First-principles data

[DFT (r2SCAN)] KBi (space group Pmma): width of the clear window above the lowest plasmon = 0.00 eV, width of the hyperbolic range of photon energy = 1.45 eV, chroma C* = 1, lightness L* = 79, redness a* = -1, yellowness b* = 1
[r²SCAN+rVV10] orthorhombic Cs₂GeCl₄ (space group Pnma): change of the mean refractive index with pressure = 44.56 10⁻³ per GPa, largest stress-optic coefficient = 49.15 per TPa, largest acousto-optic figure of merit for longitudinal sound = 43.1 10⁻¹⁵ s³/kg, largest Brillouin figure n⁷p²/ρv = 603 10⁻⁹ m² s/kg
[r²SCAN+rVV10] orthorhombic ordered Sn₀.₅Ge₀.₅Cl₂ (space group Amm2): net magnetic moment = 0.00 μB per atom
[DFT (r2SCAN)] orthorhombic YbNi₄Si (space group Cmmm): volume = 13.2 Å³ per atom
[DFT (r2SCAN)] orthorhombic Rb₂CdO₂ (space group Pbcn): net magnetic moment = 0.00 μB per atom
[r²SCAN+rVV10] monoclinic LiCu₃Se₂ (space group C2/m): formation energy = -0.41 eV per atom
[rev-vdW-DF2] orthorhombic TiAsTe (space group Immm): net magnetic moment = 0.00 μB per atom
[r²SCAN+rVV10] SnGe4Te5 (space group R3m): formation energy = -0.08 eV per atom
[DFT (r2SCAN)] trigonal Li₂LaSe₂I (space group P3̄m1): net magnetic moment = 0.00 μB per atom
[r²SCAN+rVV10] trigonal SnBi₂ (space group P3̄m1): net magnetic moment = 0.00 μB per atom
[hybrid DFT (HSE06)] tetragonal HgHfF₆ (space group I4/m): computed band gap = 5.82 eV
[DFT (r2SCAN)] monoclinic KAlTe₂ (space group C2/c): electronic permittivity = 4.94
[DFT (r2SCAN)] trigonal BaIr₂P₂ (space group P3₁21): volume = 20.3 Å³ per atom [expt.: BaIr2P2 (I4/mmm): volume = 19.58 Å³/atom (diffraction)]
[hybrid DFT (HSE06)] orthorhombic ordered Mg₀.₅Cd₀.₅As₂ (space group F222): computed band gap = 1.53 eV
[r²SCAN, of the electrons alone, at long wavelengths] monoclinic As₂TeS₂ (space group P2₁/c): birefringence = 0.903, refractive index = 3.042
[r²SCAN+rVV10] tetragonal thallium tetrachloroaurate (space group I4₁/a): net magnetic moment = 0.00 μB per atom
[r²SCAN+rVV10] C1b MnPtSn: volume = 19.7 Å³ per atom [expt.: volume = 20.48 Å³/atom (diffraction)]
[r²SCAN+rVV10, averaged at 300 K] tetragonal Li₂FeGaTe₄ (space group P4̄m2): mean hole mass = 1.87 mₑ
[DFT (r2SCAN)] hexagonal LaMgGeH (space group P6̄m2): formation energy = -0.75 eV per atom
[r²SCAN+rVV10] tetragonal CsAgBrCl (space group P4/nmm): density = 4.47 g/cm³, energy above competing phases = 16 meV/atom, cohesive energy = 3.06 eV/atom
[DFT (r2SCAN)] cubic Ca₂ReH₆ (space group Fm3̄m): formation energy = -0.47 eV per atom
[DFT (r2SCAN)] skutterudite LaOs₄As₁₂: computed band gap = 0.00 eV [expt.: band gap = 0 eV (filled skutterudite, a metal, no gap)]
[DFT (r2SCAN)] cubic SrHg₂GeF₆ (space group Fm3̄m): volume = 16.9 Å³ per atom
[Boltzmann equation in PET-OMat, on a structure that the potential relaxed and DFT didn't] cubic NbRuAs (space group F4̄3m), temperature: 300: mean lattice thermal conductivity at 300 K by the Boltzmann equation in a learned potential = 28.73 W/(m K), lattice thermal conductivity in its best direction at 300 K by the Boltzmann equation in a learned potential = 28.73 W/(m K), lattice thermal conductivity in its worst direction at 300 K by the Boltzmann equation in a learned potential = 28.73 W/(m K), ratio of the best direction's lattice thermal conductivity to the worst's at 300 K by the Boltzmann equation in a learned potential = 1.00, mean lattice thermal conductivity with one isotope of each element at 300 K by the Boltzmann equation in a learned potential = 29.80 W/(m K), mean width of the phonons, as a share of their frequency, at 300 K by the Boltzmann equation in a learned potential = 0.3 %